First-principles data

B3LYP predicts that trirutile-type MgO6Ta2 has a calculated widest gap near the Fermi level of 4.653 eV and a calculated gap between filled and empty levels of 4.653 eV. When it is measured, the band gap is 4.28 eV (absorption edge in optical transmission).

HSE06 predicts that a neutral As vacancy (site 1 of 3) in In4Al2P3As3 (Pmm2) (24-atom cell) has a calculated widest gap near the Fermi level of 0.653 eV and a calculated gap between filled and empty levels of 0.000 eV.

r2SCAN+D3(BJ)-ATM predicts that MgTe5Zn4 (I-4m2) has a calculated widest gap near the Fermi level of 1.989 eV and a calculated gap between filled and empty levels of 1.989 eV.

r²SCAN predicts that At6Cs2LuNa (Fm-3m) has a calculated widest gap near the Fermi level of 3.148 eV and a calculated gap between filled and empty levels of 3.148 eV.